Calculated properties

crystal	space group	case	observed	method	V/N [Å^3/atom]
rhodochrosite (CMnO3)	-	-	volume = 10.28 Å³/atom (diffraction)	r²SCAN	10
Cd3HgTe4	R3m, #160	-	-	HSE06	35
In11Ti5	P4mm, #99	-	-	OFR2	20
AlAs2Ga2P	Imm2, #44	ε_biax = -1% in the (010) plane	-	LDA	21
Cl6InTl	C2, #5	ε_biax = -1.2% in the (001) plane	-	PET-OMat-S+D3(BJ) (machine-learned potential)	27
Fe3Se2	Cmcm, #63	-	-	PET-OMat-S (machine-learned potential)	15
Sr3SnSe	Pm-3m	-	-	optB86b-vdW	38
CaCoP2Rh4	Immm, #71	-	-	PBEsol	14
BaBi2Rh2	I4/mmm, #139	-	-	r²SCAN	27
BF2	P21/c	at 0.5 GPa	BF2 (P21/c) at ambient pressure: volume = 14.07 Å³/atom (diffraction)	rev-vdW-DF2	13
Pt2Si2Tb	I4/mmm, #139	-	-	MACE-MPA-0 (machine-learned potential)	17
AuPt3Y2	P4mm, #99	-	-	HSE12	20
CCuY	P4_2/mmc, #131	-	-	r²SCAN	16
Ga3Ti2Zn	Cmmm, #65	-	-	PBEsol	15
F6NO2P	C2/m, #12	P = 1 GPa	-	r2SCAN+D3(BJ)	11
PdV5	P4/mmm, #123	ε_biax = -0.8% in the (001) plane	-	MEAM (force field)	14
Sr2PbO4-type Cd2O4Sn	-	-	volume = 12.51 Å³/atom (diffraction)	SevenNet-l3i5 (machine-learned potential)	13
AgZnSbSe2	P21/m	-	-	PBEsol	24
CaSn2Bi2	R-3m	-1% biaxial strain in the (10-10) plane	-	r²SCAN	32
BrCCa2INP	Pm, #6	-	-	r²SCAN	27
Nb4MoSi3C8	P3m1	+1.6% biaxial strain in the (0001) plane	-	PET-OMAD-S (machine-learned potential)	13
BiI6InNa2	R3, #146	-	-	HSE06	43
AlCo5IrMo	Amm2, #38	-	-	r²SCAN	12
AlNi3U2	P6_3/mmc, #194	-	-	SevenNet-0 (machine-learned potential)	15